| formula | space group | case | theory | remark | result | observed |
|---|---|---|---|---|---|---|
| GeLuScTiO6 | R3 | - | DFT-LDA | - | maximum zone-centre vibrational frequency of the computational cell 682.8 cm⁻¹; mixing energy relative to GeSc2TiO6 and GeLu2TiO6 in the R3 structure -7.225 meV per atom | - |
| TiPtSi2 | P21/m | (010) surface, 7.4 Å film | WC | - | density of electronic states g(E) within roughly 0.2 eV on either side of the Fermi level 0.789 states/eV per atom | - |
| chalcopyrite LiInTe2 | I-42d | - | GGA-PBE | - | theoretical minimum direct band gap 1.415 eV | band gap = 1.46 eV (chalcopyrite) |
| Al4PAs2Sb | P3m1 | - | r²SCAN+D3(BJ) | - | directional harmonic mean hole mass ⟨1/m_h*⟩⁻¹ 0.289 mₑ | - |
| CuPt-type In0.5Ga0.5As | - | Ga-site Cd (Cd_Ga), 1 of 7 replaced | GGA-PBE | doubtful: it includes the strain energy of another functional's geometry | energy of substitution 0.8 eV | - |
| InGa2Al3As6 | Cm | (010) surface, 12.2 Å film | HSE06@PBE | - | electron affinity χ 4.0 eV | - |
| HfTiS2Se2 | Pm | sheet, 1 layer | PBE+D3(BJ) | - | ΔE_f -1.3 eV atom⁻¹ | - |
| (101) Gd2O2Se surface | I4/mmm | 3.6 Å thick film | GGA-PBEsol | - | maximum spin magnetic moment on a single atom 6.769 Bohr magnetons | - |
| TaN | P-6m2 | Ta-site W (W_Ta), doped at 1 in 18, biaxially strained by -2.4% in the (0001) plane | GGA-PBEsol | - | energy of substitution 1.6 eV | - |
| Ru3NiGeSi | Pmn2_1 | - | MACE-MPA-0 (machine-learned potential) | - | isotropic shear modulus μ (Hill approximation) 75.72 GPa; E_VRH 205.3 GPa; maximum zone-centre vibrational frequency of the computational cell 313.0 cm⁻¹; mixing energy relative to Ni4GeSi and Ru4GeSi in the Pmn21 structure 6.738 meV per atom | - |
| Na3LiNb4O12 | R3 | - | SevenNet-l3i5 (machine-learned potential) | - | transverse wave speed c_T in a polycrystalline solid 2.892 km/s; Debye temperature from elastic constants 409.0 K | - |
| CuFeSe2 | P3m1 | - | GGA-PBE | - | density of electronic states g(E) within roughly 0.2 eV on either side of the Fermi level 1.036 states/eV per atom; ⟨v_F⟩ 1.889 10⁵ m/s; spin polarization around the Fermi energy -37.64 %; maximum spin magnetic moment on a single atom 3.108 Bohr magnetons | - |
| (110) B2 MgAu surface | Pm-3m | 9.2 Å thick film | optB86b-vdW | doubtful: it includes the strain energy of another functional's geometry | γ_surf 1.1 J/m² | - |
| C | R-3m | two-dimensional (2D) nanosheet, 2 layers thick | DFT-LDA | doubtful | work function 4.5 eV | C (graphene, P63/mmc): work function = 4.6 eV (monolayer) |
| NbCsF6 | R-3 | - | PET-MAD-S 1.6 (machine-learned potential) | - | mean atomic volume 18 Å3/atom | volume = 18.22 Å³/atom (diffraction) |
| ZrSi2N4 | Cc | - | mBJ | - | theoretical energy gap 2.6 eV | - |